Al4B3P3As4 (space group R3m), +1.5% uniaxial strain along [0001] | r2SCAN | unit cell dimension a: 3.662 Å | lattice parameter c: 65.59 Å | mass per unit volume: 3.485 g cm⁻³ | nearest-neighbor distance averaged over all atoms: 2.205 Å | shortest P–neighbor distance in the first coordination shell: 2.202 Å | maximum first-shell P–neighbour separation r_max: 2.395 Å
CdSe₇Zn₆ (space group #160), (0001) in-plane biaxial strain of +1.5%, no out-of-plane cell relaxation | HSE06 | nearest-neighbor distance averaged over all atoms: 2.493 Å | shortest Se–neighbor distance in the first coordination shell: 2.476 Å | maximum first-shell Se–neighbour separation r_max: 2.664 Å
NiPd₂Si₄Zr (space group #6) | MACE-MPA-0 (machine-learned potential) | ΔEf: -0.51 eV/atom
CdPb₂SnTe₄ (space group #66), +1.6% strain applied along the [100] axis | PBEsol | DOS near EF (about ±0.4 eV): 0.139 states/eV per atom | strain energy Es: 1.162 meV atom⁻¹ | σ (uniaxial, tension positive): 0.777 GPa
InPdSr (space group #62) | PBEsol | average volume per atom: 24.1 Å3/atom
K2LiAgBr2Cl2 (space group Pmm2) | CAM-B3LYP | calculated minimum direct energy gap: 7.420 eV | median photon energy of the optical transitions: 13.26 eV
Ga₂In₃NSb₄ (space group #44) | HSE06 | calculated bandgap energy: 0.00 eV
wurtzite beryllium oxide | PET-OMat-S (machine-learned potential) | average volume per atom: 7.1 Å3/atom [measured: volume = 6.90 Å³/atom (diffraction)]
C6H16ClIN2Zn (space group C2/c), at 3 GPa | rVV10 | average volume per atom: 9.1 Å3/atom [measured: C6H16ClIN2Zn (C2/c) at ambient pressure: volume = 10.90 Å³/atom (100 K, diffraction)]
MnB₄ (manganese tetraboride) (space group #58), +1% (100) biaxial strain | PBEsol | maximum first-shell B–neighbour separation r_max: 2.145 Å | perpendicular strain ε⊥ along the (100) normal: -0.421 %
Ag₈Co (space group #139) | r2SCAN (remark: not the ground state) | ΔEf: 0.12 eV/atom
C₄H₆Cl₁₀Si₄ (space group #2), under 4 GPa pressure | r2SCAN+rVV10 | calculated bandgap energy: 5.40 eV
Al6N5As (space group R3), +0.5% biaxial strain in the (0001) plane | rSCAN | conduction-band effective mass: 0.26 m_e
CuGaTi2O6 (space group R3), -3.6% biaxial strain in the (10-10) plane | HSE06 | calculated minimum direct energy gap: 2.056 eV
AlV₄ (space group #69), constrained to the Nb₄Al lattice | vdW-DF2 | DOS near EF (about ±0.2 eV): 1.782 states/eV per atom
AuCoLa₂Mg (space group #123) | WC | DOS near EF (about ±0.2 eV): 0.613 states/eV per atom